Calculated properties

Calculations on AgSe2Tl in P-31m, No. 162 with r²SCAN0 (remark: it relaxed far from the starting structure) yield a magnetic moment of 0.00 μB/atom.
With revPBE, we obtain for RbTbSe2 in R-3m a volume of 32.5 Å³/atom. In experiments on RbTbSe2 (R-3m), the volume is 30.37 Å³/atom (153 K, diffraction).